Simulation summary

Task: estimate the SOGGA11 result for tetragonal AlAg8 in #139.
Answer: atomic volume 18 Å3/atom

Q: What does r2SCAN give for monoclinic GaInPAs in #8 ([001] axis strained uniaxially by +1%)?
A: The atomic volume is 24 Å3/atom.

Task: estimate the PBEsol result for orthorhombic CuPdTi2Hf2 in #65 (biaxial ε∥ = -3.6%, (001) plane).
Answer: atomic volume 16 Å3/atom

Task: estimate the PBEsol result for tetragonal Ga2NiMgCa in #123 (at 3 gigapascals).
Answer: atomic volume 19 Å3/atom

Task: estimate the HSE06 result for monoclinic CrLi2F4 in #12.
Answer: atomic volume 11 Å3/atom

Q: What does r2SCAN give for tetragonal MoLa2O6 in #121?
A: The atomic volume is 17 Å3/atom.
As measured, MoLa2O6 (I-42m) has a volume of 14.85 Å³/atom (diffraction).

Q: What does r²SCAN+D3(BJ) give for triclinic CH8N4O4Te in #2 (biaxial ε∥ = +1%, (100) plane)?
A: The atomic volume is 9 Å3/atom.

Q: What does rigid-ion Morse (force field) give for trigonal Zn2CaO3 in #156?
A: The atomic volume is 14 Å3/atom.

Task: estimate the MEAM (force field) result for Sm-type Li.
Answer: atomic volume 21 Å3/atom
Experiment gives it a volume of 21.06 Å³/atom (20 K, diffraction).

Task: estimate the CHGNet 0.3.0 (machine-learned potential) result for ZrAl3-type Pd3Mn (biaxial ε∥ = +2%, (100) plane).
Answer: atomic volume 15 Å3/atom
In the lab, unstrained Pd3Mn (I4/mmm) shows a volume of 14.83 Å³/atom (diffraction).

Task: estimate the PET-OMAD-S+D3(BJ) (machine-learned potential) result for monoclinic C29H23OP in #9 (remark: doubtful: the cell isn't fully relaxed).
Answer: atomic volume 10 Å3/atom
Measurements on it find a volume of 10.57 Å³/atom (273 K, diffraction).

Task: estimate the PBEsol result for Pb7S3Se3Te in R3m (+1% biaxial strain in the (0001) plane).
Answer: atomic volume 28 Å3/atom

Q: What does LDA give for L10 NiPt in P4/mmm (+2.4% biaxial strain in the (100) plane)?
A: The atomic volume is 13 Å3/atom.

Q: What does r2SCAN give for orthorhombic SnCr2Nb6 in #44 (biaxial ε∥ = +3%, (001) plane)?
A: The atomic volume is 17 Å3/atom.

Q: What does r2SCAN give for monoclinic Mg2HgCd2S4Se in #5 (C2 ordered phase, 50% dissimilar pairs)?
A: The atomic volume is 20 Å3/atom.

Q: What does PBEsol give for TaGeSe2 in P63/mmc?
A: The atomic volume is 21 Å3/atom.

Task: estimate the HSE06 result for orthorhombic InMo3Cr2V6 in #71 (at 12 gigapascals).
Answer: atomic volume 13 Å3/atom

Task: estimate the PBEsol result for tetragonal In2SbAs in #115 ([110] axis strained uniaxially by -1%).
Answer: atomic volume 31 Å3/atom

Task: estimate the r2SCAN result for trigonal ScY3La2S9 in #156.
Answer: atomic volume 24 Å3/atom

Task: estimate the r2SCAN result for orthorhombic Ni5RuMoTa in #25.
Answer: atomic volume 12 Å3/atom

Q: What does PBEsol give for cubic ZnNiAs in #216?
A: The atomic volume is 15 Å3/atom.

Q: What does LDA give for tetragonal Au8Pt in #139?
A: The atomic volume is 17 Å3/atom.

Task: estimate the MS2 result for monoclinic Zr3Hf3Y4O18 in #8 (at 2.5 gigapascals).
Answer: atomic volume 14 Å3/atom

Task: estimate the MS2 result for trigonal Bi2AuPt in #164.
Answer: atomic volume 24 Å3/atom